Computed values

[DFT-LDA] NiCoSi4 in R-3m, uniaxial strain ∥ [0001]: +0.75%: mean atomic volume = 12 Å³ per atom
[r2SCAN+rVV10] Mo2S3Se in P21/m, uniaxial strain ∥ [010]: +1%: calculated electronic band gap = 0.8 eV [experimental value: Mo2S3Se (alloy, P63/mmc): optical gap 1.79 eV (1 layer, photoluminescence)]
[LAK] Mg5Se2Te3 in I-4m2: formation energy per atom = -1.1 eV/atom
[GGA-PBEsol] Sn3S2Se in P-3m1: formation energy per atom = -0.5 eV/atom